Simulation summary

Within PBE0, Li3AgBe4P4 [I4mm] is found to have a computed widest band gap in the vicinity of the Fermi level of 2.240 eV and a computed electronic gap between occupied and empty levels of 2.240 eV.
Within HSE06@PBE, Se_I (4-fold site) in CsI3 [Pnma] (substitution level 1/24) is found to have a computed widest band gap in the vicinity of the Fermi level of 1.293 eV, a computed electronic gap between occupied and empty levels of 0.882 eV, a net spin magnetic moment per cell of 1 Bohr magnetons and a highest spin magnetic moment among all atomic sites of 0.147 Bohr magnetons. When undoped CsI3 (Pnma) is measured, the band gap is 1.79 eV (single crystal).
wurtzite-derived MgGeN2 was studied in GGA-PBEsol, where its computed widest band gap in the vicinity of the Fermi level equals 2.737 eV and its computed electronic gap between occupied and empty levels equals 2.737 eV. In experiments on MgGeN2 (Pna21), the band gap is 4.28 eV (film, optical transmittance).
Cu_i^0 in B1 RbI (32-site supercell) was studied in PBE+D3(BJ), where its computed widest band gap in the vicinity of the Fermi level equals 1.177 eV and its computed electronic gap between occupied and empty levels equals 0.227 eV. Experiment gives undoped RbI (rocksalt, Fm-3m) a band gap of 6.1 eV.
Nb substituting for Mo in WMoS3Se [P3m1] (1 in 4) was studied in r2SCAN meta-GGA, where its computed widest band gap in the vicinity of the Fermi level equals 0.638 eV and its computed electronic gap between occupied and empty levels equals 0.000 eV.
V_Se^0 (site 3 of 5) in Zn4CdSe5 [Cm] (30-site supercell) was studied in PBEsol+D3(BJ), where its computed widest band gap in the vicinity of the Fermi level equals 1.025 eV and its computed electronic gap between occupied and empty levels equals 1.025 eV. When Cd0.2Zn0.8Se (alloy, zincblende, F-43m) is measured, the band gap is 2.37 eV (film, 300 K, spectroscopic ellipsometry).
HgCd2S3 [P3m1] was studied in HSE06@PBE, where its computed widest band gap in the vicinity of the Fermi level equals 1.260 eV and its computed electronic gap between occupied and empty levels equals 1.260 eV.
Within MS2, Sn3TiS6Se2 [Cm] is found to have a computed widest band gap in the vicinity of the Fermi level of 0.531 eV and a computed electronic gap between occupied and empty levels of 0.531 eV.
Within mBJ, Ge_Sb in Al3As2Sb [P3m1] (substitution level 1/4) (remark: doubtful: the moment doesn't fit the electron count, so bands are partly filled on this k-mesh) is found to have a computed widest band gap in the vicinity of the Fermi level of 0.968 eV and a computed electronic gap between occupied and empty levels of 0.000 eV.
V_O^0 (3-fold site) in monoclinic ZrO2 (24-site supercell) was studied in HSE06@PBE, where its computed widest band gap in the vicinity of the Fermi level equals 3.815 eV and its computed electronic gap between occupied and empty levels equals 1.512 eV. In the lab, undoped ZrO2 (P21/c) shows a band gap of 5.5 eV.
V_Cd^0 in Zn5CdO6 [P3m1] (48-site supercell) was studied in vdW-DF-C09 (remark: doubtful: the moment doesn't fit the electron count, so bands are partly filled on this k-mesh), where its computed widest band gap in the vicinity of the Fermi level equals 0.309 eV and its computed electronic gap between occupied and empty levels equals 0.000 eV.
Within HSE06 hybrid DFT, a neutral Te vacancy (next to 3 Mo) in WMoS3Te [P3m1] (36-atom cell) is found to have a computed widest band gap in the vicinity of the Fermi level of 0.294 eV and a computed electronic gap between occupied and empty levels of 0.294 eV.
Al3GaSb4 [P1] was studied in GGA-PBE, where its computed widest band gap in the vicinity of the Fermi level equals 0.632 eV and its computed electronic gap between occupied and empty levels equals 0.632 eV.
Within PBEsol0, Zr_Hf in SnHfO4 [I41/amd] (substitution level 1/4) is found to have a computed widest band gap in the vicinity of the Fermi level of 4.719 eV and a computed electronic gap between occupied and empty levels of 4.719 eV.
V_Se^0 (site 2 of 5) in Mo2W2S3Se5 [Pm] (24-site supercell) was studied in PBE+D3(BJ), where its computed widest band gap in the vicinity of the Fermi level equals 0.250 eV and its computed electronic gap between occupied and empty levels equals 0.250 eV.
Within HSEsol, B substituting for C in Na2CO3 [C2/m] (12.5% B) is found to have a computed widest band gap in the vicinity of the Fermi level of 4.426 eV, a computed electronic gap between occupied and empty levels of 1.442 eV, a net spin magnetic moment per cell of 1 Bohr magnetons and a highest spin magnetic moment among all atomic sites of 0.277 Bohr magnetons.
Within GGA-PBEsol, TaNbO5 [Pm] is found to have a computed widest band gap in the vicinity of the Fermi level of 1.705 eV and a computed electronic gap between occupied and empty levels of 1.705 eV.
Within PBE+D3(BJ), Al2GaInN4 [P-42m] is found to have a computed widest band gap in the vicinity of the Fermi level of 2.010 eV and a computed electronic gap between occupied and empty levels of 2.010 eV.
Within GGA-PBEsol, Al substituting for Sn (site 1 of 2) in CdZnSn2O6 [R3] (1 in 8) is found to have a computed widest band gap in the vicinity of the Fermi level of 1.312 eV and a computed electronic gap between occupied and empty levels of 0.000 eV.
Mo2Se3Te [P3m1] (under -1.5% of biaxial strain in the (0001) plane) was studied in DFT-LDA, where its computed widest band gap in the vicinity of the Fermi level equals 0.586 eV and its computed electronic gap between occupied and empty levels equals 0.586 eV. Measurements on Mo2Se3Te (alloy, P63/mmc) find an optical gap of 1.42 eV (1 layer, photoluminescence peak).
Within GGA-PBE, Cu_Cd in sphalerite-type CdTe (substitution level 1/16) is found to have a computed widest band gap in the vicinity of the Fermi level of 0.690 eV and a computed electronic gap between occupied and empty levels of 0.000 eV. Experiment gives undoped CdTe (F-43m) a band gap of 1.44 eV (298 K).
Zr2GeSiO8 [P-4m2] was studied in r2SCAN meta-GGA, where its computed widest band gap in the vicinity of the Fermi level equals 5.293 eV and its computed electronic gap between occupied and empty levels equals 5.293 eV.
Ga_Mg (site 2 of 2) in ZnMg5O6 [P31m] (doped with 20% gallium) was studied in SCAN, where its computed widest band gap in the vicinity of the Fermi level equals 2.766 eV and its computed electronic gap between occupied and empty levels equals 0.000 eV.
InAlSc4N6 [C2/m] was studied in HSE06 hybrid DFT, where its computed widest band gap in the vicinity of the Fermi level equals 2.009 eV and its computed electronic gap between occupied and empty levels equals 2.009 eV.